Calculated properties

DFT-HSE06 predicts that a nanosheet of Hf2TiS3Se3 has an ionization energy of 6.1 eV. rigid-ion Morse (force field) predicts that strontium titanate (P4mm) (-0.8% (001) biaxial strain) (remark: doubtful) has a lowest optical phonon at the zone centre (negative if imaginary) of 171.3 cm⁻¹. HSE03 predicts that AlB5P6 (P-62m) has a theoretical band gap of 0.8 eV. HSE06@PBE gives HgZn3Te4 (Amm2) (-1% uniaxial strain along [010]) a theoretical band gap of 1.5 eV. DFT-PBE predicts that θ-alumina (C2/m) (+1.6% (001) biaxial strain) has a hole mass (harmonic mean over directions) of 4.293 m_e, an energy relative to the unstrained cell of 5.888 meV/atom and a mean in-plane stress, positive in tension of 6.069 GPa. DFT-r2SCAN predicts that anatase-type tin dioxide (I41/amd) has a volume of 14 Å³/atom. Measurements on SnO2 (P42/mnm) find a volume of 11.91 Å³/atom (diffraction). DFT-PBE gives ScSbO4 (I-4) (remark: doubtful: it includes the strain energy of another functional's geometry) a formation energy of -2.1 eV/atom. DFT-PBEsol gives cobalt monoboride (Pnma) (-2.4% [100] uniaxial strain) a lattice constant a of 4.973 Å, a lattice constant b of 3.080 Å, a lattice constant c of 3.917 Å, a density of 7.722 g/cm³, a mean distance to the nearest neighbour of 1.954 Å and a shortest distance from B to its first shell of neighbours of 1.862 Å. Measurements on CoB (Pnma) find a = 5.243, b = 3.037, c = 3.948 Å (diffraction, on the paper's own axes). Measurements on unstrained CoB (orthorhombic, Pnma) find a density of 7.25 g/cm³. PBE+D3(BJ) gives cadmium sulfide (P-6m2) a density of states within about 0.4 eV of the Fermi level of 0.179 states/eV per atom and an energy relative to the wurtzite structure of 262.4 meV/atom. DFT-PBE gives ZrTaTi2Si4 (Pmmm) a density of states within about 0.2 eV of the Fermi level of 0.596 states/eV per atom. GW (G₀W₀@PBE) predicts that NaCl-type rubidium hydride has a theoretical smallest direct gap of 5.263 eV. Experiment gives it an optical gap of 4.91 eV (at an unstated temperature, by optical transmission). DFT-PBEsol predicts that GaAl3O6 (R-3) (-3% [0001] uniaxial strain) has a lattice constant a of 4.871 Å, a lattice constant c of 13.49 Å, a density of 4.434 g/cm³, a mean distance to the nearest neighbour of 1.857 Å, a shortest distance from O to its first shell of neighbours of 1.835 Å and a longest distance from O to its first shell of neighbours of 2.021 Å.